| Compound | Space group | System | observed | Theory | Remark | Result |
|---|---|---|---|---|---|---|
| SrO | P63/mmc | - | SrO (Fm-3m): volume 14.99 Å³/atom (diffraction) | r2SCAN | - | mean atomic volume 20.4 A^3/atom |
| AsLiMn | P4/nmm | on the lattice of CrMnAs | unstrained AsLiMn (tetragonal, antiferromagnetic, P4/nmm): ordered moment 3.72 μB (for Mn, 1.6 K, neutron powder diffraction) | LDA | - | density of states N(E) averaged over approximately E_F ± 0.2 eV 0.625 states/eV per atom; DOS spin polarization near E_F -40.36 %; maximum atom-resolved spin moment 2.487 μ_B; spin-orbit-induced magnetic anisotropy energy (positive for an easy axis) -0.203 meV per atom; uniaxial magnetocrystalline anisotropy constant K_u (positive for easy axis) -2.496 MJ/m³; M_orb for the most magnetic atomic species 0.037 μ_B |
| S₆SnTaZr | Cm | - | - | r²SCAN+D3(BJ) | - | mean atomic volume 21.9 A^3/atom |
| NaCl-type SnTe | - | +1% uniaxial strain along [111] | unstrained SnTe (NaCl type, Fm-3m): band gap 0.18 eV (at L) | HSE06 | - | calculated minimum vertical band gap 0.325 eV; median photon energy of the optical transitions 1.681 eV |
| Ni₃Te₄ | C2/m | on the lattice of Sn3Te4 | - | r2SCAN | doubtful | density of states N(E) averaged over approximately E_F ± 0.2 eV 0.754 states/eV per atom |
| OsGaO4 | P21/c | - | - | PET-MAD-S 1.6 (machine-learned potential) | - | mean atomic volume 10.4 A^3/atom |
| W2TiSiC4 | P3m1 | - | - | PBEsol | without LO-TO splitting | maximum zone-center phonon frequency (no LO-TO splitting) 745 1/cm |
| PbS₂ | P6₃mc | - | - | HSE12s | - | CBM effective mass 0.31 mₑ |
| Pb₂SrTe₃ | Immm | on the lattice of SrSn2Te3 | - | GW (G0W0@HSE06) | - | calculated minimum vertical band gap 1.876 eV |
| Ni6AlGaSi4 | P6/mmm | - | - | r²SCAN+rVV10 | - | density of states N(E) averaged over approximately E_F ± 0.4 eV 0.340 states/eV per atom |
| Al2CrTeO8 | Cmmm | - | - | r2SCAN | - | calculated energy gap 0.37 eV |
| Eu₄GeSTe₄ | I4mm | - | - | SevenNet-0 (machine-learned potential) | - | mean atomic volume 32.7 A^3/atom |